DFT results

According to r²SCAN+rVV10, trigonal cadmium aluminum sulfide CdAl2S4 in P-3m1, trigonal has an energy of formation of -1.1 eV per atom.
At the r²SCAN level, Ti13Si3B20 in P-6m2 shows an energy of formation of -1.0 eV per atom.
At the vdW-DF3-opt2 level, trigonal palladium tungsten sulfide PdW18S35 in P3m1, trigonal shows an energy of formation of -0.9 eV per atom.
At the r²SCAN level, tetragonal LuZn(PO4)(SO4) in I-4m2, tetragonal shows an energy of formation of -2.3 eV per atom.
At the r²SCAN level, Ta3Ru8Al5 in P4/mmm shows an energy of formation of -0.8 eV per atom.
According to r²SCAN, tetragonal Mg-Ag-Pb compound Mg4AgPb3 in P4/mmm, tetragonal has an energy of formation of -0.1 eV per atom.
At the r²SCAN level, monoclinic lanthanum magnesium germanide La4Mg7Ge6 in C2/m, monoclinic shows an energy of formation of -0.7 eV per atom.
According to r²SCAN, monoclinic iridium aluminum silicide Ir19Al16Si26 in C2, monoclinic has an energy of formation of -0.6 eV per atom.
At the r²SCAN level, LiAu14Zn10In3 in P63/mmc shows an energy of formation of -0.3 eV per atom.
At the r²SCAN+rVV10 level, monoclinic La3Sb3N in C2/m, monoclinic shows an energy of formation of -1.3 eV per atom.
According to r²SCAN, AlGeVO5 in Pnma has an energy of formation of -2.5 eV per atom.
According to optB86b-vdW, orthorhombic TlOCl in Pmmn, orthorhombic has an energy of formation of -0.8 eV per atom.
According to r²SCAN+U, trigonal beryllium cobalt aluminum oxide BeCo2Al6O12 in P-3m1, trigonal has an energy of formation of -3.0 eV per atom.
At the r²SCAN level, InGaTeO6 in P321 shows an energy of formation of -1.6 eV per atom.
According to r²SCAN, rhombohedral NaLa4As2Te3 in R-3m, rhombohedral has an energy of formation of -1.8 eV per atom.
At the r²SCAN+rVV10 level, tetragonal La32NTe23 in I-4, tetragonal shows an energy of formation of -1.5 eV per atom.
According to r²SCAN0, triclinic strontium yttrium chromium fluoride Sr3Y8CrF32 in P1, triclinic has an energy of formation of -4.4 eV per atom.
At the HSE level, monoclinic AgGePH3Br3 in Cc, monoclinic shows an energy of formation of -0.4 eV per atom.
When LaFeO3 (Pnma) is measured, the formation enthalpy is -1374 kJ/mol (298 K). According to r²SCAN+U, rhombohedral LaFeO3 in R-3c has an energy of formation of -2.8 eV per atom.
According to HSEsol, monoclinic Ca36N11HTe18 in C2, monoclinic has an energy of formation of -1.4 eV per atom.
According to r²SCAN+rVV10, K2Pt2In in C2/c has an energy of formation of -0.3 eV per atom.
According to r²SCAN, orthorhombic Hf12TlPbGe4C6 in Amm2, orthorhombic (no spin) has an energy of formation of -0.8 eV per atom.
According to r²SCAN+rVV10, hexagonal Ga4SbP3 in P63mc, hexagonal has an energy of formation of -0.4 eV per atom.
At the r²SCANh level, monoclinic K4Cu2Te2S in C2/c, monoclinic shows an energy of formation of -0.9 eV per atom.
At the r²SCAN+rVV10 level, rhombohedral Tm2CS in R-3m, rhombohedral shows an energy of formation of -1.7 eV per atom.
At the r²SCAN+rVV10 level, rhombohedral BiSbSe3 in R3m, rhombohedral shows an energy of formation of -0.3 eV per atom.
According to r²SCAN, cubic scandium vanadium oxide Sc2V2O7 in Fd-3m, cubic has an energy of formation of -3.1 eV per atom.
According to r²SCAN, orthorhombic ScHfZrCo3Si3 in Pna21, orthorhombic has an energy of formation of -0.8 eV per atom.
According to r²SCAN, monoclinic lithium tin selenide LiSn4Se8 in C2/m, monoclinic has an energy of formation of -0.5 eV per atom.
At the r²SCAN level, OsAs2Se in P1 shows an energy of formation of -0.3 eV per atom.
At the r²SCAN+rVV10 level, RbLiSc2O4 in P63/mmc shows an energy of formation of -3.1 eV per atom.
According to r²SCAN, Mn2CoAs3 in R-3m has an energy of formation of -0.3 eV per atom.